DFT results

Crystal & Symmetry & System & measured & Method & Remark & Result \\
\hline
BaSr$_{2}$AlO & P4/mmm & - & - & MACE-MPA-0 (machine-learned potential) & - & volume 29.5 Å³/atom \\
(10$\bar{1}$1)-oriented Mn$_{2}$ZnO$_{6}$ surface & P$\bar{3}$1m & d$_{slab}$ = 11.9 Å & - & DFT (PBEsol) & - & surface energy 0.46 J/m2 \\
(100)-oriented FeCo$_{5}$Ni$_{2}$ surface & I4/mmm & d$_{slab}$ = 8.7 Å & - & hybrid DFT (HSE06) & doubtful: it includes the strain energy of another functional's geometry & surface energy 1.84 J/m2 \\
Ca$_{4}$MgTe$_{5}$ & R$\bar{3}$m & - & - & rSCAN & - & electron effective mass 0.39 m_e \\
Ti$_{5}$RuFe$_{4}$ & P4/mmm & Hf replacing Ti ($\mathrm{Hf_{Ti}}$) (site 1 of 3), on 1 of 20 sublattice sites & - & hybrid DFT (HSE06) & - & substitution energy 0.48 eV \\
NbMnRuIr & F-43m & (110) surface, 6.5 Å film & - & vdW-DF & - & magnetic moment 0.95 μB/atom \\
KLaSiSe$_{4}$ & P2$_{1}$ & neutral Se vacancy ($\mathrm{V_{Se}}$) (site 1 of 4), 28 atoms/cell & - & DFT (r2SCAN) & - & calculated widest gap near the Fermi level 2.186 eV; calculated gap between filled and empty levels 2.186 eV \\
zircon-type ScVO$_{4}$ & I4$_{1}$/amd & W replacing vanadium ($\mathrm{W_{V}}$), on 1 of 6 sublattice sites & undoped ScVO4 (I41/amd): optical gap = 3.49 eV (77 K, lowest band of the luminescence excitation spectrum) & hybrid DFT (HSE06) & - & calculated widest gap near the Fermi level 4.019 eV; calculated gap between filled and empty levels 0.000 eV \\
KVCl$_{6}$ & F$\bar{4}$3m & - & - & r2SCAN+D3(BJ)-ATM & - & volume 27.4 Å³/atom \\
Y$_{2}$V$_{2}$O$_{7}$ & C2/m & Cl replacing O ($\mathrm{Cl_{O}}$) (site 3 of 3), on 1 of 21 sublattice sites & - & DFT (r2SCAN) & - & lattice constant a 6.880 Å; lattice constant b 9.205 Å; lattice constant c 5.172 Å; mean distance from the doped site to its nearest neighbour 2.460 Å; change in volume per atom 1.637 % \\
V$_{4}$Rh & C2/m & - & - & hybrid DFT (HSE06) & - & density of states within about 0.2 eV of the Fermi level 0.526 states/eV per atom \\
NbWMo$_{2}$Si$_{8}$ & I4/mmm & - & - & SCAN+rVV10 & - & density of states within about 0.4 eV of the Fermi level 0.218 states/eV per atom \\
Ta$_{3}$MoVSe$_{10}$ & R3m & neutral Mo-on-Se antisite defect ($\mathrm{Mo_{Se}}$) (site 9 of 10), 45 atoms/cell & - & HSEsol & - & net spin moment of the cell 4.122 μB; largest spin moment on one atom 1.319 μB \\
MnB$_{3}$ & C2/m & - & - & DFT (PBEsol) & - & longitudinal speed of sound in a polycrystal 9.977 km/s; transverse speed of sound in a polycrystal 5.745 km/s; elastic Debye temperature 981.8 K \\
Ag2SbF8 & C2/m & (010) surface, 7.7 Å film & - & hybrid DFT (HSE06) & - & density of states within about 0.2 eV of the Fermi level 0.163 states/eV per atom \\
(110)-oriented Y$_{2}$Nb$_{2}$C$_{3}$ surface & C2/m & d$_{slab}$ = 9.7 Å & - & WC & - & calculated band gap 0.00 eV \\